DFT (r2SCAN) run on PtIn₆Ge₂O₉ (#225) finished: static ε_r = 18.4
DFT (r2SCAN) run on K₄GeO₄ (#2) finished: static ε_r = 7.5
DFT (r2SCAN) run on MgZrN₂ (#141) finished: static ε_r = 51.2
DFT (r2SCAN) run on CuAlGeSe4 (I-4) finished: static ε_r = 10.4
DFT (r2SCAN) run on AgInSnS₄ (#74) finished: static ε_r = 12.9
PBEsol+U run on Sr₂BiNiO₆ (#87) finished: static ε_r = 24.9
DFT (r2SCAN) run on Zn₂SiO₅ (#44) finished: static ε_r = 5.6
r2SCAN and r2SCAN+rVV10 run on Mg₃BiSb (#156) finished: static ε_r = 27.1
DFT (r2SCAN) run on SrBiNbO₆ (#163) finished: static ε_r = 19.4
DFT (r2SCAN) run on LuScO₃ (#194) finished: static ε_r = 21.8
r2SCAN and HSE06 run on perovskite-type CuTa₂O₆ (#47) finished: static ε_r = 66.4
DFT (r2SCAN) run on LiAlSiO₄·H₂O (#33) finished: static ε_r = 6.0
DFT (r2SCAN) run on Ca₂Te₂O₇ (#8) finished: static ε_r = 19.2
r2SCAN+U and HSE06 run on KCoO₂ (#129) finished: static ε_r = 8.4
r2SCAN and r2SCAN+rVV10 run on MoSe₂ (#187) finished: static ε_r = 12.6; vs measured: MoSe2 (2H, P63/mmc): static permittivity 17.8 (in the basal plane, infrared reflectivity)
r2SCAN+U and HSE06 run on InCr(BO₃)₂ (#148) finished: static ε_r = 8.5
r2SCAN and HSE06 run on Cu₂TiF₈ (#12) finished: static ε_r = 8.2
r2SCAN+U run on La2MgNiO6 (C2/m) finished: static ε_r = 22.8
DFT (r2SCAN) run on Ca₂Ge₇O₁₆ (#117) finished: static ε_r = 9.5
r2SCAN and r2SCAN+rVV10 run on MgTe (#166) finished: static ε_r = 6.8; vs measured: MgTe (β, wurtzite, P63mc): static permittivity 6.1
r2SCAN+rVV10 and HSE06 run on RbVSe₂ (#70) finished: static ε_r = 8.1
r2SCAN and r2SCAN+rVV10 run on Ca2ZnBi2 (Cmc21) finished: static ε_r = 23.3
DFT (r2SCAN) run on Ge-fresnoite (Ba₂TiGe₂O₈) (#100) finished: static ε_r = 21.4
r2SCAN and r2SCAN+rVV10 run on HgCdS₂ (#33) finished: static ε_r = 13.2
r2SCAN and HSE06 run on NaCu(IO₃)₃ (#2) finished: static ε_r = 9.3
DFT (r2SCAN) run on double perovskite Ba₂DySbO₆ finished: static ε_r = 21.8; vs measured: static permittivity 17 (polycrystal, 97% dense, dielectric measurement at 3 MHz)
r2SCAN+rVV10 and HSE06 run on VC₁₀N₂H₈F₃ (#23) finished: static ε_r = 4.2
r2SCAN+rVV10 and HSE06 run on Ba₄Fe₂S₄I₅ (#87) finished: static ε_r = 10.0
r2SCAN+U and HSE06 run on YVF₆ (#225) (remark: has imaginary modes) finished: static ε_r = 5.4
DFT (r2SCAN) run on SmSnF₇ (#14) finished: static ε_r = 6.1
DFT (r2SCAN) run on Cu₂AlBS₄ (#82) finished: static ε_r = 8.5
DFT (r2SCAN) run on Ba₄O₃F₂ (#12) finished: static ε_r = 18.1